First-principles data

Q: What does PET-OMAD-S (machine-learned potential) give for VTa3Si4 in Pmm2?
A: The lowest ω_opt(Γ) (< 0 if imaginary) is 66.77 cm^-1.

Task: estimate the PBE result for Pt3Cu in Pmmm (at 2.5 GPa).
Answer: lowest ω_opt(Γ) (< 0 if imaginary) 67.20 cm^-1

Q: What does MACE-MPA-0+D3(BJ) (machine-learned potential) give for InGaPSb in P3m1 ((0001) in-plane biaxial strain of +2.4%, no out-of-plane cell relaxation)?
A: The lowest ω_opt(Γ) (< 0 if imaginary) is 50.87 cm^-1.

Task: estimate the MACE-MPA-0+D3(BJ) (machine-learned potential) result for MgLu2O4 in I4/mmm (at 1.5 GPa).
Answer: lowest ω_opt(Γ) (< 0 if imaginary) -118.3 cm^-1

Task: estimate the PBE result for SrGaAl2Si in P-3m1.
Answer: lowest ω_opt(Γ) (< 0 if imaginary) 58.37 cm^-1

Task: estimate the PET-OMat-S (machine-learned potential) result for Ca2SbCl in P3m1.
Answer: lowest ω_opt(Γ) (< 0 if imaginary) 62.04 cm^-1

Q: What does LDA give for CdHgS2 in P3m1?
A: The lowest ω_opt(Γ) (< 0 if imaginary) is 32.38 cm^-1.

Q: What does LDA give for HgZnS2 in R3m ((0001) in-plane biaxial strain of +3%, no out-of-plane cell relaxation)?
A: The lowest ω_opt(Γ) (< 0 if imaginary) is 41.99 cm^-1.

Q: What does LDA give for BNbO4 in I41/amd?
A: The lowest ω_opt(Γ) (< 0 if imaginary) is 113.0 cm^-1.

Task: estimate the LDA result for In2PSb in P-4m2.
Answer: lowest ω_opt(Γ) (< 0 if imaginary) 48.47 cm^-1

Task: estimate the PBE result for Pt2CdZn in P4/mmm.
Answer: lowest ω_opt(Γ) (< 0 if imaginary) 69.59 cm^-1

Q: What does PBE+D3(BJ) give for 3R-WS2 in R3m (-1.5% isotropic strain within the (0001) plane)?
A: The lowest ω_opt(Γ) (< 0 if imaginary) is 298.8 cm^-1, the mean electronic dielectric constant ε_∞ is 11.62, the directionally averaged long-wavelength refractive index is 3.408 and the birefringence (n_e − n_o) is -1.099.
In experiments on WS2 (P63/mmc), the size of the birefringence is 1.31 (roughly, optically negative, for light of 1,550 nm, by spectroscopic ellipsometry, on exfoliated multilayer flakes). In experiments on unstrained WS2 (3R, R3m), the electronic permittivity is 19 (in the basal plane, 298 K, derived from reflectance at 0.83 um). In experiments on unstrained WS2 (P63/mmc), the refractive index is 3.75 (at 1550 nm, in the basal plane, spectroscopic ellipsometry).

Task: estimate the PBE result for In2ZrN2S2 in P-6m2.
Answer: lowest ω_opt(Γ) (< 0 if imaginary) -219.9 cm^-1

Task: estimate the PBEsol result for CdSnO3 in R32 (-1.5% isotropic strain within the (0001) plane).
Answer: lowest ω_opt(Γ) (< 0 if imaginary) 82.94 cm^-1

Q: What does MACE-MPA-0+D3(BJ) (machine-learned potential) give for HfZrGe2O8 in Cmm2?
A: The lowest ω_opt(Γ) (< 0 if imaginary) is 94.27 cm^-1.

Task: estimate the PBE result for Cs2Rb2Cl3Br in P4mm (+1.6% isotropic strain within the (100) plane).
Answer: lowest ω_opt(Γ) (< 0 if imaginary) 21.44 cm^-1 and mean electronic dielectric constant ε_∞ 2.693

Q: What does MACE-MPA-0+D3(BJ) (machine-learned potential) give for MoSeTe in P63mc?
A: The lowest ω_opt(Γ) (< 0 if imaginary) is 21.10 cm^-1.

Task: estimate the PBEsol result for FeNi in P4/mmm (on the lattice of FePt).
Answer: lowest ω_opt(Γ) (< 0 if imaginary) 138.5 cm^-1

Task: estimate the MACE-MPA-0+D3(BJ) (machine-learned potential) result for Ga4P2AsSb in R3m.
Answer: lowest ω_opt(Γ) (< 0 if imaginary) 43.26 cm^-1

Q: What does PBEsol give for Co2GeSi in P21 (+1.2% uniaxial strain parallel to [001])?
A: The lowest ω_opt(Γ) (< 0 if imaginary) is 117.7 cm^-1.

Q: What does PBEsol give for SiGe in P-3m1 (-3% uniaxial strain parallel to [0001])?
A: The lowest ω_opt(Γ) (< 0 if imaginary) is 56.22 cm^-1.

Task: estimate the PBE result for ZnInGe in F-43m.
Answer: lowest ω_opt(Γ) (< 0 if imaginary) 74.78 cm^-1

Q: What does PET-OMat-S (machine-learned potential) give for LaFe5 in P6/mmm?
A: The lowest ω_opt(Γ) (< 0 if imaginary) is 87.52 cm^-1.

Q: What does r²SCAN give for In4P3Sb in Amm2?
A: The lowest ω_opt(Γ) (< 0 if imaginary) is 41.91 cm^-1.

Q: What does Tersoff (force field) give for GeSi3 in P2/m (-1.6% isotropic strain within the (100) plane)?
A: The lowest ω_opt(Γ) (< 0 if imaginary) is 136.9 cm^-1.

Q: What does PET-OMat-S (machine-learned potential) give for Be2PdZnAl2 in Pm?
A: The lowest ω_opt(Γ) (< 0 if imaginary) is -135.0 cm^-1.

Task: estimate the SevenNet-0 (machine-learned potential) result for K2TiWO6 in P4/mmm.
Answer: lowest ω_opt(Γ) (< 0 if imaginary) -320.7 cm^-1

Q: What does LDA give for SrAs2O6 in P-31m (at 2 GPa)?
A: The lowest ω_opt(Γ) (< 0 if imaginary) is 141.3 cm^-1.

Task: estimate the MACE-MPA-0 (machine-learned potential) result for L12 AuPd3 in Pm-3m.
Answer: lowest ω_opt(Γ) (< 0 if imaginary) 114.6 cm^-1

Task: estimate the PBEsol result for β-tin Si (+2.4% uniaxial strain parallel to [110]).
Answer: lowest ω_opt(Γ) (< 0 if imaginary) 119.6 cm^-1

Task: estimate the PET-OMAD-S (machine-learned potential) result for Ga3AlBi4 in R3m.
Answer: lowest ω_opt(Γ) (< 0 if imaginary) 20.24 cm^-1

Task: estimate the PBE result for Cs2O in R-3m (+3% uniaxial strain along [1-100], other dimensions held).
Answer: lowest ω_opt(Γ) (< 0 if imaginary) 46.81 cm^-1